Within vdW-DF3-opt2, monoclinic NO3Cl in P2_1/m is found to have a formation energy of -0.2 eV per atom.

Within PBEsol, harmonic, cubic titanium ruthenium telluride TiRuTe in F-43m (element: Te) is found to have a lowest optical phonon at Γ (negative if imaginary) by PBEsol of 209 cm⁻¹, a highest phonon at Γ without the LO shift by PBEsol of 236 cm⁻¹, a lowest phonon among the waves that double the cell (negative if imaginary) by PBEsol of 101 cm⁻¹, a most imaginary phonon (negative, or 0 if there is none) by PBEsol of 0 cm⁻¹, a top of the phonon spectrum by PBEsol of 301 cm⁻¹ and a mean phonon frequency by PBEsol of 191 cm⁻¹.

Within r2SCAN meta-GGA, hexagonal Zr-Re-Pb compound Zr6RePb2 in P-62m is found to have a density of 9.35 g/cm³, an energy above competing phases of 21 meV/atom, a cohesive energy of 5.54 eV/atom and a states at Fermi level of 1.00 per eV per atom.

orthorhombic LuSe2S in Cmcm was studied in vdW-DF3-opt2, where its magnetic moment equals 0.0 μB per atom.

tetragonal lead gallium telluride PbGa2Te4 in I-4 was studied in DD-RSH-CAM with spin-orbit coupling, where its calculated band gap equals 1.1 eV.

Pa2CN in P4/mmm was studied in r2SCAN meta-GGA, where its volume equals 16 Å³ per atom.

monoclinic lutetium niobium oxide Lu4Nb2O11 in P2 was studied in r2SCAN meta-GGA, where its formation energy equals -3.4 eV per atom.

Within HSE06 hybrid DFT, Ca3GeS4 in R3m is found to have a calculated band gap of 1.5 eV.

Within HSE06 hybrid DFT, Ag2Bi2SeS3 in Imm2 is found to have a calculated band gap of 0.8 eV.

SnS2 in R-3m was studied in r2SCAN+rVV10, where its hole mass in the heaviest direction equals 3.80 mₑ, its holes' distance to the next band at their edge equals 0.36 eV, its electrons' least distance to the next band, among the states near their edge equals 0.00 eV and its holes' least distance to the next band, among the states near their edge equals 0.00 eV.

trigonal Li2Si3B2O10 in P3_121 was studied in a learned potential, harmonic, on a structure that the potential relaxed and DFT didn't, where its lowest optical phonon at Γ (negative if imaginary) by a learned potential equals 48 cm⁻¹, its highest phonon at Γ without the LO shift by a learned potential equals 1247 cm⁻¹, its lowest phonon among the waves that double the cell (negative if imaginary) by a learned potential equals 31 cm⁻¹, its most imaginary phonon (negative, or 0 if there is none) by a learned potential equals 0 cm⁻¹, its top of the phonon spectrum by a learned potential equals 1256 cm⁻¹ and its mean phonon frequency by a learned potential equals 591 cm⁻¹.

monoclinic ordered GeTe0.5Se0.5 in Cm (gap: HSE06, wavelength: 589, thickness: 100) was studied in an independent-particle absorption spectrum (r2SCAN, shifted to HSE06's gap), where its calculated height of the onset of absorption above the band gap equals 0.17 eV, its spread of the onset of absorption between polarisations equals 0.17 eV, its absorption coefficient at 589 nm equals 79.41 per μm, its limiting solar efficiency of a film 100 nm thick equals 20.5 %, its refractive index at 589 nm equals 6.09 and its birefringence at 589 nm equals 0.476.

Within r2SCAN+rVV10, rhombohedral BaBiPo8 in R-3m is found to have a width of the hyperbolic range of photon energy of 0.00 eV, a chroma C* of 6, a lightness L* of 96, a redness a* of -5, a yellowness b* of 4 and a least plasma energy over polarisations of 2.01 eV.

tetragonal CaNd3ON3 in P4/mmm (temperature: 600, doping: 20) was studied in a relaxation time of 10 fs in PBE with spin-orbit coupling, where its peak power factor with holes at 600 K for 10 fs equals 63.1 μW/(cm K²).

Within r2SCAN+rVV10, hexagonal lithium barium copper arsenide LiBa2CuAs2 in P-6m2 is found to have a calculated band gap of 0.5 eV.

Within r2SCAN meta-GGA, rhombohedral K2(IO3)(NO3) in R3 is found to have an electronic permittivity by r2SCAN of 2.42.

triclinic scandium aluminum oxide ScAl3O6 in P1 was studied in r2SCAN meta-GGA, where its density equals 2.70 g/cm³, its energy above competing phases equals 150 meV/atom and its cohesive energy equals 6.48 eV/atom.

monoclinic FeAsTe in P2_1/c was studied in HSE06 hybrid DFT, where its calculated least direct gap equals 0.49 eV.

Within r2SCAN+rVV10, monoclinic copper magnesium iodide CuMg2I5 in P2_1/m is found to have a formation energy of -1.0 eV per atom.

Within r2SCAN meta-GGA, tetragonal ZnC4O4 in I-4 (gap: HSE06, wavelength: 589, thickness: 500) is found to have a calculated Kane energy of the transition across the least direct gap of 0.13 eV.

Within HSE06 hybrid DFT, rhombohedral NaAcPo2 in R-3m is found to have a formation energy of -1.4 eV per atom.

tetragonal tantalum beryllium aluminum silicide TaBeAlSi in I-4m2 was studied in r2SCAN meta-GGA, where its formation energy equals -0.3 eV per atom.

tetragonal Cl2O in I4_1/amd was studied in vdW-DF3-opt2, where its density equals 2.37 g/cm³.

trigonal manganese bromide MnBr2 in P-3m1 was studied in r2SCAN+U, where its density-of-states mass of the electrons equals 5.90 mₑ, its electrons' least distance to the next band, among the states near their edge equals 0.75 eV, its electron mass in the lightest direction equals 1.11 mₑ, its electrons' distance to the next band at their edge equals 0.90 eV, its density-of-states mass of the holes equals 5.10 mₑ and its holes' least distance to the next band, among the states near their edge equals 0.00 eV.

monoclinic Se5O4 in P2 (element: Se) was studied in r2SCAN, with a core hole, where its mean Se 3d5/2 binding energy with a core hole equals 56.01 eV and its range of the Se 3d5/2 binding energies over the sites equals 4.37 eV.

Within r2SCAN, of the electrons alone, monoclinic mercury vanadium oxide HgV2O6 in C2/m is found to have a birefringence of 0.191 and a refractive index of 2.391.

Within HSE06 hybrid DFT, rhombohedral Rb2Ge2O3 in R-3m is found to have a calculated least direct gap of 2.15 eV and a density of 4.12 g/cm³.

monoclinic RbGeCl3 in P2_1/m was studied in HSE06 hybrid DFT, where its formation energy equals -1.4 eV per atom.

Within rev-vdW-DF2, monoclinic ordered SCl2I in C2/m is found to have a density of 3.06 g/cm³.

scheelite YPO4 was studied in HSE06 hybrid DFT, where its calculated least direct gap equals 7.35 eV. In experiments on YPO4 (I41/amd), the optical gap is 8.55 eV (powder, 7 K, exciton peak in VUV luminescence excitation spectrum).

tetragonal thallium copper hafnium telluride Tl2Cu2HfTe4 in P4_2/mcm was studied in r2SCAN+rVV10, where its density equals 7.77 g/cm³, its energy above competing phases equals 36 meV/atom and its cohesive energy equals 3.75 eV/atom.

orthorhombic Be(OH)2 in P2_12_12_1 was studied in r2SCAN+D3, where its magnetic moment equals 0.0 μB per atom.